Computed values

Rb2Mg3GeP4 (C222) was studied in HSE06, where its calculated bandgap energy equals 1.7 eV.
tetragonal MnAlSi (P4/nmm) was studied in PBEsol, where its calculated bandgap energy equals 0.0 eV.
Within HSE06, PtNiAl2 (Cm) is found to have a calculated bandgap energy of 0.0 eV.
Within HSE12s, triclinic AgSb2F12 (silver(II) hexafluoroantimonate) (P-1) is found to have a calculated bandgap energy of 0.0 eV.
Within HSE06+D3(BJ), orthorhombic ZrSe2 (zirconium diselenide) (Cmc2_1) is found to have a calculated bandgap energy of 0.7 eV. As measured, ZrSe2 (1T, P-3m1) has a band gap of 1.2 eV.
Within PBEsol, tetragonal HfTiCu4In2 (P4/mmm) is found to have a calculated bandgap energy of 0.0 eV.
chalcopyrite copper indium sulfide (I-42d) (-3% biaxial strain in the (001) plane) was studied in HSEsol, where its calculated bandgap energy equals 1.1 eV. As measured, unstrained CuInS2 (chalcopyrite, I-42d) has a band gap of 1.53 eV (single crystal, 300 K, spectroscopic ellipsometry).
Kr (P63/mmc) (at 2 GPa) was studied in HSE06+D3, where its calculated bandgap energy equals 8.9 eV. Experiment gives Kr (solid) at ambient pressure a band gap of 11.6 eV (between occupied and unoccupied single-particle bands).